[DFT (r2SCAN)] rock-salt PbSe (Fm-3m): heat of formation = -0.68 eV/atom; vs experiment: formation enthalpy = -100.3 kJ/mol (single crystal, from cell data at 490-600 K, recalculated to 298.15 K, electrochemical cell)
[DFT (LDA)] K3CdB5O10 (P21/c) (remark: it relaxed far from the starting structure): atomic volume = 12.7 A^3/atom; vs experiment: volume = 13.75 Å³/atom (296 K, diffraction)
[B3LYP] Ca10Ge16B6O51 (Pba2), structure from r2SCAN relaxation: computed minimum direct band gap = 5.27 eV
[DFT (r2SCAN)] sodium bromate (P213), structure relaxed with r2SCAN+D4 (remark: of the electrons alone, at long wavelengths): RI = 1.64, birefringence magnitude = 0.000; vs experiment: refractive index = 1.661 (cubic, at 347.15 nm)
[HSEsol] TiBr2 (P-3m1) (remark: in its own antiferromagnetic order): magnetic moment = 0.00 μB per atom
[DFT (LDA)] cobalt triantimonide skutterudite: atomic volume = 22.1 A^3/atom; vs experiment: volume = 23.05 Å³/atom (diffraction)
[revPBE+D3] rock-salt CsH (Fm-3m): heat of formation = -0.22 eV/atom; vs experiment: formation enthalpy = -54.18 kJ/mol, or -0.2808 eV/atom (298 K)
[AM05] alpha-sodium metavanadate: atomic volume = 14.7 A^3/atom; vs experiment: NaVO3 (Cc): volume = 13.74 Å³/atom (diffraction)
[hybrid DFT (HSE06)] cobalt(II) bromide (P-3m1): heat of formation = -0.98 eV/atom; vs experiment: formation enthalpy = -220.9 kJ/mol (C6, 298 K)
[OFR2] D022 TaPd3 (I4/mmm): magnetic moment = 0.00 μB per atom
[HSE06, changed by as much as spin-orbit coupling changes the semilocal one] rock-salt CsF (Fm-3m), on the r2SCAN structure: computed electronic band gap = 7.24 eV; vs experiment: band gap = 10.0 eV
[RPBE] Th3Si2 (P4/mbm): atomic volume = 26.0 A^3/atom; vs experiment: volume = 25.50 Å³/atom (diffraction)
[DFT (r2SCAN)] europium(II,III) sulfide (I-43d): unit cell dimension a = 8.582 Å; vs experiment: a = 8.314 Å (diffraction)
[PBE+D3] CeCo3B2 (P6/mmm): atomic volume = 10.7 A^3/atom; vs experiment: volume = 11.23 Å³/atom (diffraction)
[DFT (PBEsol)] orthorhombic germanium selenide: atomic volume = 22.0 A^3/atom; vs experiment: volume = 22.91 Å³/atom (diffraction)
[r2SCAN+D4] bismuthinite (bismuth sulfide): unit cell dimension a = 11.425 Å, b lattice parameter = 3.989 Å, cell length c = 11.100 Å; vs experiment: a = 11.354, b = 3.991, c = 11.188 Å (diffraction, on the paper's own axes)
[MS2] Cs2TeI6 (Fm-3m): computed minimum direct band gap = 1.83 eV
[B3LYP] KPb2Cl5 (P21/c): atomic volume = 33.4 A^3/atom; vs experiment: volume = 27.44 Å³/atom (diffraction)
[PBE0] GdNi (Cmcm): spin moment at the Gd site = 7.17 Bohr magnetons, spin moment at the Ni site = 0.19 Bohr magnetons; vs experiment: ordered moment = 0.12 μB (for Ni, roughly, spin and orbital parts together, opposite to the Gd moments, at 25 K, by x-ray magnetic circular dichroism, on a polycrystal)
[r2SCAN+D4] orthorhombic calcium hydride: heat of formation = -0.69 eV/atom; vs experiment: formation enthalpy = -186.2 kJ/mol (298 K)
[DFT (PBE)] Cs2Hg6S7 (P42nm): heat of formation = -0.42 eV/atom
[MS2] Cs3Bi2I6Cl3 (P-3m1): heat of formation = -1.19 eV/atom
[PET-OMATPES (a learned potential that was trained on r2SCAN), at its own relaxed structure and not DFT's] PbCl2-type ThS2 (Pnma): atomic volume = 22.6 A^3/atom; vs experiment: volume = 22.25 Å³/atom (diffraction)
[PBE0] L12 YPt3: atomic volume = 17.1 A^3/atom; vs experiment: volume = 16.93 Å³/atom (diffraction)